Calculated properties

We ran HSE06@PBE on ZnCdSSe in P3m1, trigonal (biaxially strained by +1.5% in the (0001) plane) and found that its theoretical direct band gap is 1.681 eV. Experiment gives Cd0.5Zn0.5S0.5Se0.5 (wurtzite, P63mc) a band gap of 2.43 eV (film, 300 K, optical transmission). When Ga6P5As in Pmm2 (+1.6% biaxial strain in the (100) plane) is calculated with HSE06@PBE, the theoretical direct band gap is 1.741 eV. When ScInGa2O6 in R3 is calculated with WC, the theoretical direct band gap is 2.793 eV. We ran PBE0@PBE on monoclinic AlGaO$_3$ (uniaxial [010] strain of +3%, laterally clamped) and found that its theoretical direct band gap is 5.363 eV. Experimentally, AlGaO3 (alloy, R-3c) has a band gap of 6.45 eV (film, XPS energy-loss onset). We ran HSE06 on ordered PbS$_{0.5}$Se$_{0.5}$ in P4/nmm, tetragonal ([100]–[001] shear strain: +2.25%) and found that its theoretical direct band gap is 0.756 eV. Experiment gives unstrained PbS0.5Se0.5 (alloy, Fm-3m) a band gap of 0.33 eV (300 K). We ran PBE+D4 on ordered Ga$_{0.625}$Al$_{0.375}$N in Cm, monoclinic (uniaxial [001] strain of +1.5%, laterally clamped) and found that its theoretical direct band gap is 2.614 eV. When Al$_2$Cs$_2$SO$_3$ in R-3m, rhombohedral (biaxially strained by -0.75% in the (0001) plane) is calculated with HSE06@PBE, the theoretical direct band gap is 4.892 eV. We ran HSE06@PBE on ZrHfBa$_2$O$_6$ in P4/mmm, tetragonal and found that its theoretical direct band gap is 5.383 eV. When TaScSn$_2$O$_6$ in Pmm2, orthorhombic is calculated with LDA, the theoretical direct band gap is 2.026 eV. We ran HSE06 on GeSi$_5$C$_6$ in P3m1, trigonal (lattice fixed to that of SnSi$_5$C$_6$) and found that its theoretical direct band gap is 4.088 eV. When YAgO$_2$ in P6$_3$/mmc, hexagonal (biaxially strained by -0.5% in the (11-20) plane) is calculated with r²SCAN, the theoretical direct band gap is 3.316 eV. When Ge3Si in P-6m2 (+2% uniaxial strain along [0001], other dimensions held) is calculated with PBE0, the theoretical direct band gap is 1.565 eV. We ran r²SCAN on zirconium germanate in Cmmm, orthorhombic and found that its theoretical direct band gap is 1.946 eV. When GaAlSc$_2$N$_4$ in P3m1, trigonal (-3.6% [1-100] uniaxial strain) is calculated with PBEsol, the theoretical direct band gap is 2.288 eV. When wurtzite CdS in P63mc is calculated with HSE06, the theoretical direct band gap is 2.147 eV. When it is measured, the band gap is 2.53 eV (hexagonal). When lanthanum scandate in P3m1, trigonal (lattice fixed to that of LaLuO$_3$) is calculated with GW (G0W0@PBE), the theoretical direct band gap is 5.465 eV. As measured, unstrained LaScO3 (Pnma) has a band gap of 6.0 eV (onset of optical conductivity).